Calculated properties

gallium aluminum oxide (GaAlO3), slab cut parallel to the (100) plane, thickness ≈ 12 Å, indices referred to the ordered cell, In substituted for the outermost Al | HSE06@PBE | E_vac − E_VBM: 7.77 eV
indium sulfide (InS) in P63/mmc, two-dimensional crystal, 3-layer | r2SCAN+D3(BJ) | computed direct gap E_g,dir: 1.588 eV [measured: bulk InS (Pnnm): smallest direct gap 2.45 eV (single crystal, 290 K, electroreflectance)]
Ge2 Si2 V1 W1(010) slab in Cmmm, 4.0 Å slab | WC | density of states N(E) averaged over approximately E_F ± 0.2 eV: 1.239 states/eV per atom
indium gallium selenide (In2GaSe3) in Cm | PBE+D3(BJ) | harmonic mean of the directional hole effective masses: 0.113 m₀
cobalt nickel tin sulfide (CoNi2Sn2S2) in C2/m | PBE | density of states N(E) averaged over approximately E_F ± 0.4 eV: 0.577 states/eV per atom | spin polarization ratio near the Fermi energy: -12.14 % | largest local spin magnetic moment μ_spin: 0.554 μ_B
Cd(001) slab in I4/mmm, 7.2 Å slab | WC (remark: doubtful: it includes the strain energy of another functional's geometry) | surface energy per unit area: 0.91 J/m² [measured: Cd (phase not stated): mean surface energy 0.675 J/m² (563 to 573 K)]
Bi1 Ge1 Sb1 Te4, two-dimensional crystal | BLYP (remark: doubtful) | E_vac − E_VBM: 4.38 eV
corundum-type Ti2O3 in R-3c, (0001) surface, 7.0 Å film | LDA | work function: 3.38 eV [measured: Ti2O3 (R-3c): work function 3.9 eV (single crystal, (10-12) face, UHV cleaved)]
potassium silver bromide (KAgBr2) in P-3m1, (10-10)-oriented surface, 11.0 Å slab | r2SCAN | E_vac − E_VBM: 5.66 eV
Rb4Pd3Ni3S8 in C2 | HSE06 | computed largest eigenvalue gap in the neighborhood of the Fermi level: 2.227 eV | computed HOMO-LUMO gap: 2.227 eV
In3AlP3As in R3m, neutral Al vacancy, 32-atom cell | WC (remark: doubtful: the moment doesn't fit the electron count, so bands are partly filled on this k-mesh) | cell spin magnetic moment: 1.876 μ_B | largest local spin magnetic moment μ_spin: 0.297 μ_B
tantalum vanadium carbide (Ta2VC3) in I4/mmm, neutral Vac_{C} center (next to 2 Ta and 4 V), calculated in a cell of 30 atoms | PBE | density of states N(E) averaged over approximately E_F ± 0.4 eV: 0.425 states/eV per atom
beta-cristobalite SiO2(110) slab in I-42d, 10.6 Å slab | PBE | computed electronic band gap: 4.18 eV [measured: bulk SiO2 (amorphous, fused silica): band gap 9.0 eV (298 K)]
GaAl3O6 in R-3, Pb substituting for Ga, 1 in 4 | r2SCAN | computed largest eigenvalue gap in the neighborhood of the Fermi level: 2.234 eV | computed HOMO-LUMO gap: 0.353 eV [measured: GaAl3O6 (alloy, R-3c): band gap 7.88 eV (film, XPS energy-loss onset)]
W3TiSi2C6 in P31m | LDA (remark: doubtful: it includes the strain energy of another functional's geometry) | formation energy per atom: 0.30 eV atom⁻¹
zinc-blende GaP in F-43m, neutral P-on-Ga antisite, 32-atom cell, Ga-rich | LDA | ΔE_f: 3.63 eV
AlInO3 in R3c, (11-20) surface, 7.7 Å film | PBEsol | E_vac − E_VBM: 6.63 eV
manganese bismuth sulfide (MnBi2S4) in R-3m, two-dimensional crystal, 2-layer | LDA | E_vac − E_VBM: 5.67 eV
TiVO4 in Cmmm, (010) surface, 6.5 Å film | PBEsol | surface energy per unit area: 0.34 J/m²
chromium niobium oxide (CrNbO4) in I41md, (110)-oriented surface, 7.0 Å slab | PBE | conduction band minimum below the vacuum level: 5.29 eV
HfSnSe4, In substituting for Sn in a sheet, 25% In | PBEsol | z_max − z_min of the atomic positions: 3.297 Å | average bond length at the dopant site (6 nearest neighbors): 2.758 Å | relative change in area per atom: -0.379 %
monoclinic Cr5Te8 | SevenNet-l3i5 (machine-learned potential) | volume: 25.4 Å^3/atom
vacancy-ordered double perovskite Rb2PtCl6 in Fm-3m | PBE | relative permittivity ε_r (electronic contribution, averaged over directions): 3.048 | direction-averaged n(0): 1.746 | extraordinary minus ordinary refractive index: 0.000 [measured: refractive index 1.817 (powder, at 589 nm, grain immersion in white light)]
Mo1 S2 Te2 W1 in P3m1, Sc_{W} center, 1 of 4 replaced | PBE+D3(BJ) | computed HOMO-LUMO gap: 0.000 eV